compound, space group, case, measured, theory, remark, result
orthorhombic CaRh2O4, Pnma, -, -, r2SCAN0, -, total (electronic + ionic) dielectric constant 10.4
triclinic Ga2Si3O8, P-1, no spin, -, r2SCANh, -, computed bandgap energy 4.99 eV
tetragonal Cd5OS4(100), I-4m2, -, -, DFT (r2SCAN), -, surface energy per unit area 0.48 J m-2
AgCd2AlTe4, I-42m, -, -, DFT (r2SCAN), -, computed bandgap energy 1.39 eV
orthorhombic KTiNbO5, Pnma, -, -, r2SCAN+rVV10, -, modulus of elasticity in shear 41 GPa; Young's modulus E 106 GPa
orthorhombic Hf3NiN, Cmcm, -, -, DFT (r2SCAN), -, modulus of elasticity in shear 101 GPa; Young's modulus E 257 GPa
orthorhombic Ga4Se3, Pnnm, -, -, "strained cells' levels (r2SCAN, without spin-orbit coupling)", -, hole deformation potential Ξ_h 3.0 eV
K2GeTe4, P21/c, -, -, hybrid DFT (HSE06), -, magnetization M 0.00 Bohr magnetons per atom
monoclinic CaCu3Mn2Ru2O12, C2/m, -, -, DFT (r2SCAN), -, crystallographic density D_x 6.22 g cm⁻³; formation energy with respect to competing phases 24 meV atom⁻¹; E_coh 4.88 eV/atom; density of states at the Fermi level 0.24 per eV per atom
tetragonal Y2Pd4P3, I-4m2, -, -, DFT (r2SCAN), -, "r2SCAN resistivity of a square wire of width 8 nm at 300 K, including any spin-orbit correction 69.0 uOhm cm; Drude relaxation time at 300 K (r2SCAN, with any spin-orbit correction) 8.7 fs; phonon-limited resistivity at 77 K from the Ziman formula (r2SCAN, including any spin-orbit correction) 14.37 uOhm cm; Drude plasma energy at the r2SCAN level, with any correction for the spin-orbit interaction 2.88 eV; d ln ρ_e-ph/dT at T = 300 K (r2SCAN, SOC-corrected where applicable) 0.349 % per K; resistivity along the most resistive direction divided by that along the least resistive (r²SCAN, any spin-orbit correction included) 17.41"
monoclinic MgZn2Se3, Cc, -, "MgZn2Se3 (alloy, P63mc): thermal conductivity 2.287 W/(m K) (295 K, photopyroelectric calorimetry)", DFT (r2SCAN), -, lattice thermal conductivity κ_a at 300 K from r2SCAN BTE calculations 12.01 W m⁻¹ K⁻¹; phonon thermal conductivity along b at 300 K from r²SCAN Boltzmann transport calculations 10.69 W m⁻¹ K⁻¹; c-axis lattice thermal conductivity at 300 K from the Boltzmann transport equation with r2SCAN 11.93 W m⁻¹ K⁻¹; phonon MFP at 50% of cumulative κ_L at 300 K from the Boltzmann transport equation with r2SCAN 153.9 nm; r2SCAN-BTE orientationally averaged lattice thermal conductivity at 300 K in the isotopically pure limit 11.90 W m⁻¹ K⁻¹; r2SCAN BTE 4ph share of heat-carrying phonon scattering at T = 300 K 13.8 %
Y2CdN, Cmcm, -, -, DFT (r2SCAN), -, "r2SCAN resistivity of a square wire of width 8 nm at 300 K, including any spin-orbit correction 30.8 uOhm cm; Drude relaxation time at 300 K (r2SCAN, with any spin-orbit correction) 12.4 fs; phonon-limited resistivity at 77 K from the Ziman formula (r2SCAN, including any spin-orbit correction) 6.37 uOhm cm; Drude plasma energy at the r2SCAN level, with any correction for the spin-orbit interaction 2.85 eV; d ln ρ_e-ph/dT at T = 300 K (r2SCAN, SOC-corrected where applicable) 0.388 % per K; ratio of the resistivity along the least conductive direction to that along the most conductive 8.94"
orthorhombic Ca3Ag2Sn3(041), Cmcm, -, -, DFT (r2SCAN), -, workfunction 2.99 eV
Ca5Bi2Sb2, Cmce, -, -, r2SCAN+rVV10, -, a-axis plasma frequency 0.38 eV; plasma frequency along the b axis 0.99 eV; c-axis plasma energy ħω_p 1.12 eV; largest principal value of the plasma frequency tensor 1.12 eV
Aurivillius-phase CaBi2Ta2O9, Cmc21, -, -, DFT (r2SCAN), -, crystallographic density D_x 8.55 g cm⁻³; formation energy with respect to competing phases -25 meV atom⁻¹; E_coh 6.04 eV/atom
tetragonal Sc4Mg3Fe, P4/mmm, -, -, DFT (r2SCAN), -, computed bandgap energy 0.00 eV
NaTl-type LiIn, -, -, -, "Meep, on r2SCAN", -, dense-line contrast of the mask 95.2 %; mask ΔBF between two pitches 20.6 nm
In2BiP, I-42d, (001) surface, -, r2SCAN+rVV10, -, surface energy per unit area 0.69 J m-2
rhombohedral Bi6TeO12, R-3, -, -, DFT (r2SCAN), -, crystallographic density D_x 8.80 g cm⁻³; formation energy with respect to competing phases 13 meV atom⁻¹; E_coh 3.89 eV/atom
monoclinic Bi5S7, C2/m, -, -, DFT (r2SCAN), -, spectral width of the transparent region above the lowest plasmon frequency 0.00 eV; hyperbolic window width ΔE 0.00 eV; chroma √(a*² + b*²) 7; L* value 70; a* (CIE 1976 L*a*b*) -1; CIE 1976 colour parameter b* -7
orthorhombic CaHfO3, Pnma, -, formation enthalpy -425.1 kcal/mol (298 K), r2SCAN+rVV10, -, enthalpy of formation -3.71 eV/atom
monoclinic Zn2Al2S5, P21, -, -, r2SCANh, without LO-TO splitting, highest phonon wavenumber at q = 0 (without LO–TO splitting) 484 cm^-1
monoclinic ordered MgSnAs0.5P1.5, C2, -, -, DFT (r2SCAN), -, crystallographic density D_x 3.67 g cm⁻³; formation energy with respect to competing phases 2 meV atom⁻¹; E_coh 3.28 eV/atom
4H-NbSe2, -, "double counting: fixed, kelvin: 600, wavelength: 633", "NbSe2 (P-6m2): band gap 0 eV (a metal, no gap)", r2SCAN+DMFT at 600 K with no U on the anions and a fixed double counting, -, computed paramagnetic-state gap in the dynamical mean-field theory calculation of optical properties 0.0 eV; visible light transmittance of a 10 nm metal film (DMFT) 46 %